Relaxed structures from a DFT study of Sr on Ba's site in BaTiO3 (P4mm)

They can include metastable forms and reference structures, such as a clean host or a free molecule. Learned potentials proposed many of the starting structures, and made any amorphous part.

A periodic cell (Ba11O36SrTi12), relaxed in r2SCAN with forces of up to 0.11 eV/Å left:
60
Lattice="-3.972 -7.944 -4.1134 3.972 -7.944 4.1134 -7.944 3.972 4.1134" pbc="T T T"
Ti -5.945 -5.984 -2.174
O -1.984 -11.914 -2.011
O -3.966 -9.916 -2.019
O -5.943 -7.939 -2.009
O -1.994 -7.94 -2.015
O -7.942 -5.958 -2.019
O -3.97 -5.968 -2.024
O -1.984 -3.977 -2.012
Ba -3.976 -7.949 -0.028
Ba -7.945 -3.979 -0.033
Ba -3.972 -3.973 -0.036
O -1.954 -13.93 0.1
O -5.962 -9.933 0.123
O -1.989 -9.922 0.115
O -5.95 -5.961 0.112
O -1.988 -5.963 0.112
O -9.96 -5.927 0.094
O -5.956 -1.986 0.109
O -1.949 -1.951 0.098
Ti -9.955 -5.943 1.936
Ti -9.951 -2.006 1.936
Ti -1.984 -1.983 1.938
Ti -5.965 -9.928 1.972
Ti -1.99 -9.941 1.959
Ti -1.988 -5.969 1.955
Ti -5.963 -5.948 1.957
Ti -5.971 -1.98 1.952
O -5.983 -11.92 2.139
O -1.978 -11.913 2.097
O -7.948 -9.958 2.131
O -3.974 -9.938 2.112
O 0.006 -9.921 2.106
O -5.965 -7.952 2.119
O -1.99 -7.939 2.116
O 2.016 -7.945 2.138
O -7.949 -5.952 2.09
O -3.973 -5.959 2.102
O 0 -5.966 2.106
O -5.95 -3.974 2.105
O -1.978 -3.963 2.095
O -7.943 -1.996 2.087
O -3.954 -1.98 2.086
O -5.962 -0.004 2.114
Ba -7.947 -7.936 4.08
Ba -3.984 -7.941 4.089
Ba -0.004 -7.941 4.083
Ba -7.945 -3.974 4.08
Ba -3.975 -3.968 4.077
Ba 0 -3.974 4.078
Ba -7.947 -0.005 4.08
Ba -3.979 0.002 4.084
O -5.993 -9.963 4.21
O -5.953 -5.946 4.229
O -1.996 -5.948 4.233
O -5.95 -1.996 4.227
Ti -5.956 -5.953 6.076
Ti -1.996 -5.945 6.083
Ti -5.951 -1.991 6.076
O -3.972 -5.938 6.244
Sr -3.977 -3.979 8.104

A periodic cell (Ba11O36SrTi12, charge +2), relaxed in r2SCAN with forces of up to 0.14 eV/Å left:
60
Lattice="-3.972 -7.944 -4.1134 3.972 -7.944 4.1134 -7.944 3.972 4.1134" pbc="T T T"
O -4.587 -6.966 -2.157
Ti -6.164 -5.793 -2.228
O -1.981 -11.901 -2.032
O -3.969 -9.89 -1.998
O -5.819 -7.815 -1.993
O -7.986 -5.937 -2.009
O -2.08 -4.068 -1.984
O -1.958 -7.937 -1.941
Ba -7.949 -7.897 0.014
Ba -3.96 -3.951 0.002
Ba -7.953 -3.943 -0.014
O -2.066 -13.811 0.056
O -5.972 -9.914 0.133
Ba -3.968 -8 0.108
O -2.032 -5.969 0.055
O -9.97 -5.877 0.119
O -5.944 -5.919 0.111
O -5.914 -1.961 0.122
O -1.917 -1.94 0.104
O -1.971 -9.931 0.152
Ti -1.996 -5.99 1.935
Ti -9.941 -5.869 1.949
Ti -5.967 -5.919 1.942
Ti -1.914 -2.076 1.925
Ti -6.012 -9.927 1.971
Ti -1.99 -9.894 1.977
Ti -9.711 -1.991 2.013
Ti -5.84 -1.935 1.954
O -5.993 -11.916 2.121
O -1.875 -11.934 2.121
O -3.933 -9.965 2.147
O -7.94 -9.944 2.147
O 0.022 -9.909 2.129
O 2.026 -7.956 2.143
O -5.944 -7.949 2.125
O -1.972 -7.926 2.109
O -7.922 -5.937 2.097
O -3.938 -5.94 2.097
O -0.016 -5.943 2.058
O -5.91 -3.934 2.111
O -1.971 -3.934 2.067
O -7.907 -1.97 2.079
O -3.89 -1.875 2.088
O -5.945 0.009 2.111
Ba -0.042 -3.917 4.05
Ba -7.922 -7.909 4.056
Ba -3.99 -7.923 4.079
Ba 0.011 -7.912 4.052
Ba -7.895 -3.972 4.105
Ba -3.986 -3.952 4.086
Ba -7.905 0.017 4.083
O -5.948 -5.951 4.249
O -1.995 -5.938 4.207
O -5.929 -1.965 4.226
O -6.073 -10.001 4.309
Ti -2.061 -5.936 6.045
Ti -5.992 -5.903 6.089
Ti -5.969 -1.914 6.082
O -3.969 -5.973 6.229
Sr -3.936 -4 8.009

A periodic cell (Ba11O36SrTi12, charge +2), relaxed in r2SCAN with forces of up to 0.27 eV/Å left:
60
Lattice="-3.972 -7.944 -4.1134 3.972 -7.944 4.1134 -7.944 3.972 4.1134" pbc="T T T"
Ti -5.978 -5.957 -2.174
O -3.935 -9.901 -2.056
O -5.934 -7.95 -2.008
O -1.983 -7.937 -2.018
O -3.961 -5.995 -2.047
O -2.008 -3.991 -2.024
Ti -1.999 -9.869 -1.832
Ba -0.019 -11.904 0.009
O -2.007 -9.924 0.011
Ba -3.992 -7.919 -0.005
Ba 0.002 -7.91 0.013
Ba -7.895 -3.968 0.028
Ba -3.939 -3.978 -0.049
O -5.939 -1.996 0.047
O -1.959 -13.917 0.097
O -1.972 -5.958 0.103
O -5.956 -5.947 0.115
O -1.927 -1.945 0.079
Sr -0.135 0.063 0.068
O -5.967 -10.01 0.212
Ti -1.988 -5.928 1.947
Ti -9.98 -1.981 1.943
Ti -1.991 -1.977 1.914
Ti -5.975 -9.75 2.049
O -9.907 -7.89 2.019
Ti -5.956 -5.886 1.963
Ti -5.972 -2.025 1.959
O -1.991 -11.933 2.081
O -4.034 -10.017 2.13
Ti -1.961 -9.923 2.109
O -0.069 -9.939 2.074
O -2.02 -7.982 2.092
O 2.029 -7.953 2.107
O -5.976 -7.934 2.097
O -3.976 -5.95 2.091
O 0.034 -5.965 2.086
O -7.964 -5.931 2.054
O -5.927 -3.962 2.108
O -1.955 -3.974 2.077
O -7.88 -1.989 2.077
O -3.937 -1.99 2.07
O -5.933 -0.048 2.106
O -7.906 -10.013 2.175
O -6.11 -12.386 2.797
O -6.1 2.358 3.814
Ba 0.044 -7.968 4.034
Ba -3.983 -7.955 4.061
O -1.97 -5.923 4.149
Ba -3.951 -3.957 4.078
Ba 0.005 -3.963 4.083
Ba -7.943 0.016 4.089
Ba -3.956 0.007 4.084
O -5.971 -9.932 4.204
O -5.998 -5.949 4.178
O -5.912 -1.994 4.212
Ti -1.941 -6.159 5.958
Ti -5.871 -5.958 6.034
O -4.014 -6.058 6.069
O -0.008 -5.994 6.144
Ti -5.946 -1.992 6.063

A periodic cell (Ba25O78SrTi26), relaxed in r2SCAN:
130
Lattice="11.9159 3.972 0 0 11.9159 -4.1134 3.972 0 12.3402" pbc="T T T"
Ti 1.963 9.944 -2.171
Ti 5.956 9.93 -2.154
Ti 9.929 9.928 -2.155
Ti 9.939 13.915 -2.169
O 1.982 7.949 -2.018
O 5.961 7.945 -1.999
O 3.973 9.938 -2.017
O 7.952 9.931 -2.001
O 11.918 9.931 -2.002
O 1.972 11.918 -2.013
O 5.965 11.918 -2.003
O 9.939 11.926 -2.016
O 7.956 13.911 -2.017
O 11.92 13.921 -2.013
Ba 3.967 3.97 -0.025
Ba 7.946 3.97 -0.023
Ba 7.947 7.941 -0.021
Ba 11.916 7.941 -0.026
Ba 3.967 7.951 -0.032
Ba 3.97 11.916 -0.031
Ba 7.949 11.922 -0.032
Ba 11.915 11.917 -0.028
O 1.949 1.949 0.102
O 5.958 1.985 0.112
O 9.967 5.921 0.106
O 1.987 5.965 0.112
O 5.951 5.96 0.117
O 1.983 9.936 0.118
O 5.96 9.93 0.117
O 9.929 9.937 0.115
O 9.935 13.908 0.117
Ti 1.966 1.967 1.942
Ti 9.942 5.938 1.946
Ti 5.954 1.984 1.952
Ti 1.982 5.957 1.954
Ti 5.954 5.959 1.959
Ti 1.984 9.933 1.959
Ti 5.954 9.931 1.96
Ti 9.929 9.929 1.958
Ti 9.927 13.902 1.96
O 3.971 1.981 2.093
O 1.982 3.97 2.094
O 5.955 3.972 2.109
O 9.948 3.976 2.102
O 11.919 5.944 2.1
O 3.972 5.959 2.11
O 7.948 5.955 2.099
O 1.988 7.949 2.11
O 5.959 7.947 2.113
O 9.937 7.944 2.098
O 3.975 9.932 2.109
O 7.947 9.932 2.112
O 11.919 9.934 2.11
O 5.961 11.918 2.108
O 9.93 11.92 2.113
O 11.919 13.905 2.115
Ba 3.967 3.966 4.079
Ba 7.942 3.972 4.084
Ba 11.916 3.973 4.088
Ba 3.969 7.946 4.09
Ba 7.945 7.944 4.087
Ba 11.916 7.941 4.084
Ba 3.973 11.918 4.093
Ba 7.94 11.915 4.093
Ba 11.921 11.92 4.09
O 1.983 1.982 4.233
O 5.958 1.985 4.224
O 5.958 5.959 4.23
O 9.934 5.956 4.234
O 5.95 9.936 4.24
O 9.931 9.929 4.231
O 13.902 9.927 4.228
O 9.93 13.902 4.234
O 13.91 13.912 4.242
Ti 5.953 1.984 6.067
Ti 5.952 5.957 6.073
Ti 9.927 5.957 6.076
Ti 13.899 5.956 6.074
Ti 5.946 9.938 6.089
Ti 9.929 9.928 6.074
Ti 13.899 9.926 6.071
Ti 9.926 13.899 6.075
Ti 13.906 13.911 6.088
O 3.975 1.987 6.22
O 7.945 1.987 6.223
O 5.958 3.97 6.224
O 9.931 3.974 6.23
O 13.904 3.974 6.228
O 3.974 5.954 6.224
O 7.945 5.959 6.226
O 11.919 5.96 6.231
O 5.951 7.945 6.233
O 9.931 7.946 6.228
O 13.904 7.943 6.226
O 7.945 9.936 6.231
O 11.921 9.93 6.224
O 9.937 11.917 6.226
O 13.909 11.919 6.23
O 11.921 13.91 6.232
O 3.973 9.959 6.259
O 5.927 11.913 6.261
Sr 3.968 11.914 8.127
Ba 3.973 3.967 8.206
Ba 7.937 3.965 8.206
Ba 11.918 3.973 8.207
Ba 3.966 7.947 8.203
Ba 7.942 7.948 8.203
Ba 11.92 7.937 8.208
Ba 7.939 11.913 8.2
Ba 11.923 11.919 8.203
O 5.958 5.953 8.344
O 9.928 5.959 8.349
O 9.94 9.93 8.345
O 13.902 9.923 8.344
O 5.92 9.966 8.33
O 13.939 13.941 8.334
O 5.949 1.975 8.354
O 13.91 5.95 8.358
Ti 5.947 1.977 10.2
Ti 5.951 5.957 10.186
Ti 9.925 5.956 10.191
Ti 13.908 5.95 10.205
O 7.939 1.977 10.345
O 5.951 3.964 10.345
O 9.925 3.971 10.339
O 7.942 5.959 10.338
O 11.92 5.951 10.349
O 13.909 7.942 10.348
O 3.973 1.957 10.374
O 13.932 3.972 10.377

A periodic cell (Ba25O78SrTi26, charge +2), relaxed in r2SCAN with forces of up to 0.10 eV/Å left:
130
Lattice="11.9159 3.972 0 0 11.9159 -4.1134 3.972 0 12.3402" pbc="T T T"
Ti 5.947 9.926 -2.173
Ti 9.925 9.858 -2.17
Ti 1.981 9.966 -2.168
Ti 10.013 13.772 -2.173
O 1.971 7.945 -2.016
O 5.945 7.95 -2.014
O 3.973 9.944 -2.02
O 7.951 9.94 -2.01
O 11.903 9.924 -2.002
O 5.996 11.941 -2.006
O 9.94 11.935 -2.025
O 11.917 13.919 -1.994
O 8.014 13.999 -2.015
O 2.002 11.907 -1.941
Ba 3.954 3.964 -0.051
Ba 7.931 3.972 -0.071
Ba 11.923 7.942 -0.055
Ba 7.87 7.982 -0.079
Ba 3.944 7.941 -0.041
Ba 3.993 11.881 0.002
Ba 7.941 11.91 -0.023
Ba 11.929 11.902 -0.018
O 5.987 1.987 0.123
O 1.97 5.932 0.14
O 5.922 5.949 0.117
O 9.831 6.028 0.054
O 1.987 9.9 0.147
O 5.943 9.929 0.126
O 9.921 9.925 0.123
O 9.925 13.891 0.117
O 1.861 1.897 0.203
Ti 6.079 1.997 1.95
Ti 5.86 5.953 1.949
Ti 9.703 6.109 1.886
Ti 2.199 1.942 2.02
O 11.295 4.95 1.965
Ti 1.93 5.956 1.977
Ti 1.986 9.906 1.985
Ti 5.937 9.922 1.967
Ti 9.905 9.994 1.96
Ti 9.909 13.922 1.963
O 3.996 1.984 2.083
O 1.861 3.862 2.132
O 5.947 3.956 2.114
O 10.075 4.091 2.119
O 3.943 5.899 2.117
O 7.883 5.946 2.104
O 1.98 7.902 2.129
O 5.924 7.926 2.111
O 10.007 7.905 2.113
O 3.965 9.913 2.123
O 7.947 9.886 2.11
O 11.904 9.922 2.123
O 5.961 11.903 2.111
O 9.914 11.89 2.112
O 7.937 13.886 2.112
O 11.904 13.868 2.135
O 13.899 15.871 2.116
Ba 3.971 3.973 4.116
Ba 7.932 3.984 4.123
Ba 3.954 7.935 4.101
Ba 7.901 7.963 4.119
Ba 11.896 7.962 4.149
Ba 3.958 11.913 4.078
Ba 7.924 11.915 4.099
Ba 11.902 11.917 4.108
O 1.93 1.962 4.175
O 5.968 1.976 4.219
Ba 11.941 3.901 4.226
O 5.942 5.954 4.236
O 9.913 5.976 4.229
O 5.945 9.927 4.232
O 9.911 9.922 4.232
O 13.893 9.908 4.227
O 9.911 13.892 4.234
O 13.902 13.898 4.241
Ti 5.953 1.978 6.06
Ti 13.887 5.949 6.068
Ti 5.94 5.952 6.074
Ti 9.903 5.971 6.064
Ti 5.93 9.929 6.072
Ti 9.903 9.929 6.072
Ti 13.889 9.929 6.071
Ti 9.907 13.894 6.067
Ti 13.887 13.906 6.081
O 3.959 1.968 6.188
O 5.956 3.955 6.218
O 9.917 3.954 6.226
O 3.967 5.941 6.224
O 7.937 5.949 6.221
O 11.914 5.947 6.221
O 5.949 7.939 6.232
O 9.913 7.94 6.231
O 13.897 7.916 6.213
O 3.969 9.94 6.239
O 7.935 9.931 6.229
O 11.912 9.912 6.216
O 5.926 11.905 6.247
O 9.931 11.915 6.225
O 13.903 11.903 6.225
O 11.92 13.901 6.226
Sr 4.008 11.868 8.017
Ba 3.965 3.949 8.188
Ba 7.923 3.963 8.207
Ba 11.905 3.97 8.206
Ba 3.984 7.923 8.179
Ba 7.927 7.943 8.205
Ba 11.899 7.926 8.191
Ba 7.952 11.906 8.181
Ba 11.924 11.893 8.176
O 5.945 5.941 8.343
O 13.901 5.945 8.343
O 9.906 5.951 8.34
O 9.928 9.936 8.338
O 13.901 9.918 8.338
O 5.912 9.98 8.341
O 13.955 13.932 8.342
O 5.934 1.971 8.356
Ti 5.925 1.975 10.187
Ti 9.907 5.946 10.17
Ti 13.882 5.938 10.193
Ti 5.948 5.965 10.175
O 9.918 3.965 10.334
O 7.927 5.951 10.336
O 11.899 5.954 10.312
O 13.893 7.951 10.317
O 3.955 1.953 10.372
O 7.927 1.97 10.364
O 5.94 3.953 10.35
O 13.923 3.97 10.37

A periodic cell (Ba11O36SrTi12, charge +2), relaxed in HSE06 with forces of up to 0.17 eV/Å left:
60
Lattice="-3.972 -7.944 -4.1134 3.972 -7.944 4.1134 -7.944 3.972 4.1134" pbc="T T T"
Ti -6.186 -5.789 -2.264
O -4.635 -6.965 -2.138
O -1.978 -11.906 -2.033
O -3.975 -9.902 -1.98
O -5.825 -7.79 -1.983
O -7.989 -5.934 -2.008
O -2.071 -4.095 -1.964
O -1.942 -7.942 -1.926
Ba -7.954 -7.893 0.005
Ba -3.96 -3.951 -0.004
Ba -7.95 -3.94 -0.038
O -2.103 -13.799 0.057
Ba -3.985 -8.009 0.104
O -2.031 -5.982 0.071
O -5.9 -1.963 0.144
O -1.922 -1.955 0.125
O -5.977 -9.916 0.161
O -1.971 -9.937 0.171
O -9.959 -5.876 0.155
O -5.952 -5.915 0.151
Ti -2.007 -6.01 1.894
Ti -9.952 -5.85 1.939
Ti -5.977 -5.911 1.929
Ti -1.91 -2.102 1.906
Ti -5.818 -1.927 1.928
Ti -6.027 -9.921 1.957
Ti -1.995 -9.902 1.95
Ti -9.673 -1.982 1.999
O -5.993 -11.912 2.12
O -1.879 -11.948 2.121
O -3.912 -9.96 2.146
O 0.029 -9.913 2.136
O 2.019 -7.971 2.139
O -5.94 -7.95 2.134
O -1.97 -7.931 2.099
O -7.914 -5.938 2.105
O -3.922 -5.942 2.101
O -0.02 -5.945 2.054
O -5.897 -3.933 2.119
O -1.971 -3.93 2.06
O -7.896 -1.973 2.08
O -3.888 -1.879 2.09
O -5.941 0.005 2.115
O -7.934 -9.932 2.152
Ba -7.91 -7.906 4.047
Ba 0.002 -7.917 4.023
Ba -0.058 -3.913 4.028
Ba -3.986 -7.917 4.056
Ba -7.885 -3.976 4.09
Ba -3.993 -3.947 4.076
Ba -7.895 0.022 4.068
O -2.003 -5.938 4.232
O -6.042 -10 4.334
O -5.942 -5.954 4.284
O -5.927 -1.964 4.258
Ti -2.067 -5.93 6.024
Ti -6.001 -5.887 6.081
Ti -5.983 -1.891 6.065
O -3.958 -5.978 6.236
Sr -3.941 -3.982 8.008

A periodic cell (Ba11O36SrTi12), relaxed in HSE06 with forces of up to 0.20 eV/Å left:
60
Lattice="-3.972 -7.944 -4.1134 3.972 -7.944 4.1134 -7.944 3.972 4.1134" pbc="T T T"
Ti -5.946 -5.987 -2.193
O -1.983 -11.914 -2.005
O -3.961 -9.921 -2.009
O -5.946 -7.936 -2.009
O -1.99 -7.942 -2.002
O -7.937 -5.959 -2.016
O -3.968 -5.965 -2.01
O -1.978 -3.975 -2.005
Ba -7.953 -3.977 -0.054
Ba -3.974 -3.973 -0.053
Ba -3.985 -7.947 -0.05
O -1.958 -13.928 0.126
O -1.99 -9.923 0.142
O -5.953 -5.959 0.139
O -1.986 -5.965 0.139
O -9.958 -5.932 0.123
O -5.958 -1.986 0.136
O -1.95 -1.954 0.125
O -5.961 -9.931 0.153
Ti -1.994 -9.944 1.938
Ti -1.991 -5.969 1.936
Ti -9.959 -5.944 1.917
Ti -5.967 -5.95 1.935
Ti -9.961 -2.008 1.915
Ti -5.976 -1.981 1.931
Ti -1.986 -1.982 1.919
Ti -5.972 -9.93 1.952
O -5.98 -11.921 2.141
O -1.978 -11.913 2.099
O -7.946 -9.953 2.136
O -3.972 -9.937 2.113
O 0.008 -9.923 2.114
O -5.962 -7.952 2.12
O -1.99 -7.938 2.113
O 2.016 -7.944 2.146
O -7.942 -5.952 2.096
O -3.969 -5.958 2.106
O 0.005 -5.965 2.114
O -5.95 -3.974 2.108
O -1.975 -3.959 2.095
O -7.94 -1.996 2.094
O -3.953 -1.978 2.089
O -5.961 -0.005 2.117
Ba -7.943 -7.939 4.065
Ba -3.981 -7.941 4.068
Ba -0.01 -7.941 4.063
Ba -7.941 -3.975 4.067
Ba -3.969 -3.966 4.06
Ba -0.01 -3.974 4.062
Ba -7.945 -0.008 4.064
Ba -3.976 0.002 4.065
O -5.986 -9.959 4.238
O -5.949 -5.946 4.258
O -1.996 -5.948 4.261
O -5.948 -1.995 4.257
Ti -5.962 -5.953 6.058
Ti -1.998 -5.945 6.061
Ti -5.956 -1.993 6.057
O -3.968 -5.94 6.25
Sr -3.975 -3.974 8.093

A periodic cell (Ba11O36SrTi12, charge +1, net moment 1 μB), relaxed in HSE06 with forces of up to 0.22 eV/Å left:
60
Lattice="-3.972 -7.944 -4.1134 3.972 -7.944 4.1134 -7.944 3.972 4.1134" pbc="T T T"
Ti -5.963 -5.85 -2.219
O -1.999 -11.884 -2.012
O -3.999 -9.86 -2.02
O -5.938 -7.943 -2.007
O -1.982 -7.938 -2.002
O -7.878 -6.004 -2.008
O -4.008 -6.028 -2.022
O -2.004 -4.001 -2.014
Ba -3.979 -3.981 -0.055
Ba -3.986 -7.945 -0.013
Ba -7.958 -3.974 -0.045
O -1.959 -13.891 0.104
O -1.995 -9.915 0.144
O -1.99 -5.97 0.141
O -9.959 -5.915 0.124
O -5.947 -5.945 0.149
O -5.946 -1.983 0.135
O -1.947 -1.995 0.101
O -5.957 -9.945 0.16
Ti -5.979 -9.933 1.949
Ti -2.005 -9.898 1.93
Ti -2.003 -5.998 1.929
Ti -9.952 -5.932 1.912
Ti -5.968 -5.947 1.933
Ti -1.985 -2.096 1.894
Ti -9.964 -2.02 1.911
Ti -5.995 -1.975 1.924
O -5.96 -11.938 2.143
O -1.971 -11.918 2.093
O -7.935 -9.955 2.139
O -3.954 -9.937 2.121
O 0.006 -9.927 2.111
O -5.955 -7.945 2.118
O -1.984 -7.942 2.118
O -3.95 -5.956 2.113
O 0.007 -5.964 2.113
O -7.939 -5.939 2.095
O -5.921 -3.953 2.113
O -1.969 -3.966 2.092
O -7.931 -1.996 2.084
O -3.895 -1.934 2.095
O -5.957 -0.006 2.121
O 2.021 -7.945 2.152
Ba -7.938 -7.921 4.037
Ba -7.93 -0.024 4.049
Ba -3.998 -7.94 4.074
Ba 0.005 -7.942 4.065
Ba -7.936 -3.971 4.064
Ba -3.988 -3.969 4.082
Ba -0.015 -3.962 4.059
Ba -3.998 -0.001 4.111
O -5.997 -9.976 4.24
O -1.984 -5.956 4.261
O -5.954 -5.947 4.267
O -5.946 -1.995 4.264
Ti -5.987 -5.958 6.065
Ti -2.031 -5.962 6.056
Ti -5.975 -2 6.064
O -3.955 -5.948 6.243
Sr -3.968 -3.974 8.063

A periodic cell (Ba11O36SrTi12, charge +2), relaxed in DD-RSH-CAM with forces of up to 0.12 eV/Å left:
60
Lattice="-3.972 -7.944 -4.1134 3.972 -7.944 4.1134 -7.944 3.972 4.1134" pbc="T T T"
Ti -6.202 -5.787 -2.279
O -4.673 -6.965 -2.146
O -1.98 -11.904 -2.031
O -3.982 -9.898 -1.989
O -5.853 -7.785 -1.996
O -7.998 -5.924 -2.009
O -2.057 -4.102 -1.96
O -1.943 -7.94 -1.928
Ba -7.958 -7.893 0.01
Ba -3.962 -3.961 -0.017
Ba -7.954 -3.94 -0.035
O -2.11 -13.797 0.052
Ba -3.983 -8.003 0.09
O -2.018 -5.983 0.075
O -5.897 -1.966 0.147
O -1.923 -1.958 0.125
O -5.977 -9.917 0.17
O -1.97 -9.935 0.175
O -9.96 -5.874 0.172
O -5.959 -5.918 0.162
Ti -1.996 -9.898 1.944
Ti -2.002 -6.01 1.888
Ti -5.976 -5.911 1.927
Ti -9.947 -5.849 1.945
Ti -1.921 -2.106 1.895
Ti -5.825 -1.93 1.922
Ti -6.029 -9.925 1.956
Ti -9.663 -1.982 2.005
O -5.995 -11.909 2.123
O -1.893 -11.95 2.111
O -3.907 -9.955 2.141
O 0.034 -9.918 2.132
O -5.938 -7.953 2.13
O 2.022 -7.971 2.148
O -1.967 -7.928 2.094
O -7.909 -5.937 2.113
O -3.915 -5.948 2.087
O -0.018 -5.944 2.053
O -5.892 -3.939 2.118
O -1.969 -3.928 2.05
O -7.887 -1.978 2.084
O -3.893 -1.892 2.085
O -5.937 0.002 2.112
O -7.931 -9.934 2.163
Ba -7.903 -7.901 4.043
Ba -0.004 -7.914 4.021
Ba -0.059 -3.914 4.023
Ba -3.984 -7.912 4.053
Ba -7.878 -3.977 4.093
Ba -3.992 -3.955 4.077
Ba -7.885 0.022 4.064
O -2.006 -5.937 4.244
O -6.032 -9.999 4.348
O -5.94 -5.955 4.299
O -5.921 -1.965 4.276
Ti -2.067 -5.931 6.024
Ti -5.991 -5.878 6.087
Ti -5.984 -1.885 6.072
O -3.953 -5.973 6.244
Sr -3.93 -3.984 8.009

A periodic cell (Ba11O36SrTi12), relaxed in DD-RSH-CAM with forces of up to 0.13 eV/Å left:
60
Lattice="-3.972 -7.944 -4.1134 3.972 -7.944 4.1134 -7.944 3.972 4.1134" pbc="T T T"
Ti -5.947 -5.986 -2.199
O -1.984 -11.914 -2.011
O -3.959 -9.921 -2.011
O -5.945 -7.934 -2.009
O -1.992 -7.942 -2.007
O -7.936 -5.959 -2.014
O -3.967 -5.965 -2.012
O -1.98 -3.976 -2.011
Ba -3.983 -7.946 -0.051
Ba -7.949 -3.977 -0.056
Ba -3.972 -3.973 -0.054
O -1.958 -13.928 0.134
O -5.952 -5.959 0.148
O -1.986 -5.965 0.148
O -9.959 -5.932 0.131
O -5.956 -1.986 0.144
O -1.95 -1.954 0.132
O -5.96 -9.932 0.163
O -1.99 -9.923 0.152
Ti -5.973 -9.933 1.948
Ti -1.996 -9.942 1.934
Ti -5.967 -5.952 1.929
Ti -1.994 -5.968 1.931
Ti -9.96 -5.943 1.913
Ti -9.963 -2.01 1.911
Ti -5.977 -1.984 1.925
Ti -1.987 -1.98 1.913
O -5.98 -11.923 2.143
O -1.976 -11.911 2.099
O -7.945 -9.953 2.136
O -3.972 -9.936 2.115
O 0.009 -9.923 2.113
O -5.961 -7.953 2.121
O -1.988 -7.936 2.114
O 2.015 -7.944 2.141
O -7.94 -5.952 2.095
O -3.969 -5.957 2.109
O 0.006 -5.964 2.113
O -5.95 -3.976 2.109
O -1.973 -3.957 2.095
O -7.938 -1.995 2.093
O -3.951 -1.978 2.091
O -5.961 -0.007 2.118
Ba -7.949 -7.94 4.06
Ba -3.977 -7.94 4.064
Ba -0.008 -7.941 4.063
Ba -7.948 -3.974 4.061
Ba -3.965 -3.965 4.059
Ba -0.007 -3.973 4.062
Ba -7.952 -0.008 4.059
Ba -3.972 0.002 4.061
O -5.987 -9.959 4.246
O -5.95 -5.946 4.269
O -1.995 -5.948 4.27
O -5.948 -1.996 4.268
Ti -5.962 -5.953 6.056
Ti -2 -5.947 6.056
Ti -5.957 -1.993 6.055
O -3.967 -5.939 6.25
Sr -3.98 -3.973 8.08

A periodic cell (Ba11O36SrTi12, charge +1, net moment 1 μB), relaxed in DD-RSH-CAM with forces of up to 0.14 eV/Å left:
60
Lattice="-3.972 -7.944 -4.1134 3.972 -7.944 4.1134 -7.944 3.972 4.1134" pbc="T T T"
Ti -5.963 -5.818 -2.219
O -1.996 -11.882 -2.02
O -4.003 -9.865 -2.02
O -5.935 -7.944 -2.009
O -1.985 -7.938 -2.005
O -7.864 -6.006 -2.009
O -4.006 -6.024 -2.021
O -2.004 -4.001 -2.018
Ba -3.984 -3.982 -0.057
Ba -3.984 -7.947 -0.007
Ba -7.958 -3.974 -0.05
O -1.958 -13.885 0.113
O -9.959 -5.922 0.131
O -5.945 -1.982 0.145
O -1.949 -2.001 0.106
O -5.955 -9.944 0.168
O -1.995 -9.906 0.157
O -1.993 -5.979 0.151
O -5.944 -5.948 0.155
Ti -5.982 -9.933 1.946
Ti -2.008 -9.889 1.933
Ti -2.007 -6.004 1.928
Ti -9.966 -5.93 1.91
Ti -5.972 -5.946 1.928
Ti -1.989 -2.126 1.889
Ti -9.977 -2.02 1.907
Ti -5.998 -1.978 1.923
O -5.958 -11.936 2.138
O -1.968 -11.909 2.088
O -7.929 -9.952 2.136
O -3.949 -9.931 2.122
O 0.01 -9.918 2.111
O -5.956 -7.944 2.118
O -1.982 -7.942 2.116
O -3.947 -5.962 2.113
O 0.008 -5.97 2.113
O -7.939 -5.939 2.089
O -5.924 -3.956 2.109
O -1.967 -3.976 2.087
O -7.926 -1.998 2.078
O -3.886 -1.934 2.092
O -5.953 -0.007 2.125
O 2.022 -7.945 2.155
Ba -7.939 -7.915 4.033
Ba -7.933 -3.969 4.05
Ba -7.939 -0.031 4.039
Ba -4.002 -7.94 4.078
Ba -0.002 -7.939 4.064
Ba -3.99 -3.968 4.074
Ba -0.016 -3.96 4.055
Ba -3.999 -0.003 4.116
O -5.997 -9.972 4.245
O -1.984 -5.956 4.272
O -5.952 -5.945 4.282
O -5.944 -1.994 4.284
Ti -5.991 -5.962 6.07
Ti -2.032 -5.962 6.056
Ti -5.98 -2 6.075
O -3.946 -5.948 6.24
Sr -3.957 -3.976 8.032

A periodic cell (Ba11O36SrTi12, charge +1, net moment 1 μB), relaxed in DD-RSH-CAM with forces of up to 0.17 eV/Å left:
60
Lattice="-3.972 -7.944 -4.1134 3.972 -7.944 4.1134 -7.944 3.972 4.1134" pbc="T T T"
Ti -6.102 -5.962 -2.217
O -1.988 -11.92 -2.017
O -3.965 -9.928 -2.003
O -5.891 -7.918 -2.009
O -2.042 -7.923 -2.007
O -7.952 -5.974 -2.02
O -3.973 -5.99 -2.012
O -2.031 -4.056 -2.009
Ba -7.933 -3.979 -0.065
Ba -3.986 -7.951 0.016
Ba -3.97 -3.958 -0.018
O -1.994 -13.935 0.112
O -1.981 -9.927 0.15
O -1.976 -5.965 0.148
O -9.968 -5.925 0.141
O -5.94 -1.99 0.145
O -1.942 -1.953 0.134
O -5.963 -9.926 0.178
O -5.961 -5.965 0.155
Ti -1.99 -9.901 1.93
Ti -9.97 -5.914 1.917
Ti -5.981 -5.927 1.931
Ti -1.992 -5.935 1.923
Ti -9.786 -1.984 1.9
Ti -5.896 -1.956 1.922
Ti -1.951 -1.956 1.908
Ti -5.984 -9.921 1.969
O -1.928 -11.999 2.098
O -5.995 -11.948 2.143
O -3.943 -9.966 2.111
O 0.006 -9.931 2.116
O -5.96 -7.964 2.123
O -1.979 -7.967 2.107
O 2.01 -7.979 2.132
O -3.95 -5.955 2.1
O 0.006 -5.966 2.112
O -7.946 -5.933 2.101
O -5.938 -3.97 2.112
O -1.976 -3.951 2.088
O -7.937 -2.009 2.087
O -3.952 -1.958 2.087
O -5.966 -0.018 2.12
O -7.94 -9.961 2.154
Ba -7.952 -7.924 4.046
Ba -3.971 -7.924 4.04
Ba -0.014 -7.936 4.043
Ba -7.933 -3.965 4.074
Ba -0.025 -3.952 4.054
Ba -3.973 -3.948 4.056
Ba -7.942 -0.002 4.07
Ba -3.982 0.005 4.09
O -5.948 -9.966 4.229
O -5.956 -5.954 4.274
O -2.009 -5.949 4.277
O -5.947 -1.99 4.279
Ti -5.986 -5.912 6.055
Ti -2.063 -5.938 6.057
Ti -5.969 -1.952 6.068
O -3.987 -5.964 6.249
Sr -3.985 -3.97 8.05
